LaLuAl2O6 in No. 125 (in the LaBiAl2O6 lattice) was studied in r2SCAN, where its electron effective mass equals 0.68 mₑ.

Within PBEsol, TiVGe4 in No. 22 (under biaxial strain of -2.4% in the (001) plane) is found to have a mean density of states in a window of roughly ±0.2 eV centred on EF of 0.379 states/eV per atom and an average in-plane stress (tensile positive) of -7.100 GPa.

Within Stillinger-Weber (force field), ordered Hg0.5Zn0.5S in No. 186 is found to have a volume of 22 A^3/atom.

Within MACE-MPA-0+D3(BJ) (machine-learned potential), ordered InTe0.25Se0.375S0.375 in No. 156 is found to have a volume of 30 A^3/atom.

In6Se7 in No. 11 (uniaxial strain ∥ [100]: +1%) was studied in r2SCAN, where its a equals 9.620 angstrom, its lattice parameter b equals 4.086 angstrom, its cell parameter along the c axis equals 17.85 angstrom, its calculated density equals 5.987 g/cm3, its avg. NN distance rNN equals 2.727 angstrom and its minimum first-shell coordination distance d_min of Se equals 2.656 angstrom. As measured, In6Se7 (P21/m) has a = 9.433, b = 4.068 Å (300 K, powder X-ray diffraction, on the paper's own axes).

Within PBEsol, ordered Hf0.125Ti0.875Si0.875Ge0.125 in No. 6 (under biaxial strain of +3% in the (001) plane) is found to have a mean density of states in a window of roughly ±0.4 eV centred on EF of 0.429 states/eV per atom, a strain energy per atom of 25.00 meV/atom and an average in-plane stress (tensile positive) of 8.528 GPa.

Within r2SCAN, InCuO in No. 15 (at 2.5 GPa) is found to have a maximum distance from O to its first-shell neighbors of 1.821 angstrom and a volume strain εV of -4.778 %.

Within PBE+U, Gd2AgGe3 in No. 69 is found to have a calculated band gap on the k-point mesh, which may exceed the true gap (0 if below 0.1 eV) of 0.00 eV.

Ge3SSe2 in Immm was studied in PET-MAD-S 1.6 (machine-learned potential) (remark: without LO-TO splitting), where its ω_max(Γ) equals 174 cm^-1.

MoC2 in P6222 was studied in PBE, where its calculated density equals 7.559 g/cm3, its avg. NN distance rNN equals 2.144 angstrom, its a equals 4.090 angstrom, its cell parameter along the c axis equals 5.458 angstrom and its average distance from the C site to its 10 nearest neighbors equals 2.281 angstrom.

ordered PdGe0.25Si0.75 in No. 6 was studied in PBE, where its a equals 5.687 angstrom, its lattice parameter b equals 3.482 angstrom, its cell parameter along the c axis equals 6.236 angstrom, its calculated density equals 7.833 g/cm3, its avg. NN distance rNN equals 2.469 angstrom and its β (conventional cell) equals 90.03 °.

HfNb3Si4 in No. 6 was studied in PET-OMAD-S (machine-learned potential), where its bulk modulus equals 166 GPa.

NiSO4 in Cmcm was studied in rSCAN, where its total magnetic moment per atom equals 0.3 μB per atom.

Within PBE, Hf2TiMoSi2 in P21/m (-2.4% biaxial strain in the (010) plane) is found to have a total magnetic moment per atom of 0.1 μB per atom.

Within PBE, PbAs2O6 in No. 162 is found to have a bulk modulus of 112 GPa.

PtPd2NiSi4 in No. 99 (under biaxial strain of -3.6% in the (001) plane) was studied in PBEsol, where its strain component in the direction normal to (001) equals 3.483 %.

Within PET-OMat-S+D3(BJ) (machine-learned potential), GaAl2P3 in No. 9 is found to have a volume of 20 A^3/atom.

SrGa2TiO6 in No. 155 was studied in LDA (remark: doubtful: it includes the strain energy of another functional's geometry), where its enthalpy of formation equals -2.6 eV per atom.

Within PBE, CuAu-ordered Ga0.5Al0.5As in No. 115 (remark: doubtful) is found to have an εs of 14.

BaNbMnSb2 in No. 119 was studied in PBE (remark: doubtful: it includes the strain energy of another functional's geometry), where its enthalpy of formation equals -0.3 eV per atom.

Within MACE-MPA-0 (machine-learned potential), AsGaN2 in No. 156 (in the InGaN2 lattice) is found to have a lowest zone-center optical phonon frequency (negative if imaginary) of -38.65 cm^-1.

Within PBE0, Al3AsSb2 in No. 156 (under biaxial strain of -3% in the (11-20) plane) is found to have a calculated smallest direct gap of 1.529 eV.

Within PBE, ordered Mg0.75Zn0.25O in No. 221 (remark: doubtful: it includes the strain energy of another functional's geometry) is found to have an energy difference ΔE with respect to the R-3m phase of -4.30 meV/atom.

HfMoO5 in No. 31 was studied in PBE, where its volume equals 15 A^3/atom.

BaMgGe in No. 216 was studied in SevenNet-l3i5 (machine-learned potential), where its enthalpy of formation equals -0.4 eV per atom.

Zn3SeTe2 in No. 156 was studied in SevenNet-0 (machine-learned potential), where its bulk modulus equals 46 GPa.

Within PBE, Ga5C3N in No. 186 (in the Al5C3N lattice) is found to have an electron effective mass of 0.28 mₑ.

ordered Sc0.75In0.25N in No. 12 was studied in r2SCAN, where its calculated smallest direct gap equals 1.758 eV.

YCuNi4 in Cmmm was studied in MACE-MPA-0 (machine-learned potential), where its volume equals 14 A^3/atom.

Pt2BeAg in No. 225 was studied in PBEsol, where its calculated density equals 15.11 g/cm3, its avg. NN distance rNN equals 2.626 angstrom, its a equals 6.063 angstrom and its average distance from the Ag site to its 8 nearest neighbors equals 2.626 angstrom.

ilmenite-type MgTiO3 (at 6 GPa) was studied in PET-OMAD-S+D3(BJ) (machine-learned potential), where its volume equals 10 A^3/atom. In the lab, MgTiO3 (R-3) at ambient pressure shows a volume of 10.25 Å³/atom (diffraction).

Within SCAN, MnIr3 in No. 63 is found to have a volume of 13 A^3/atom.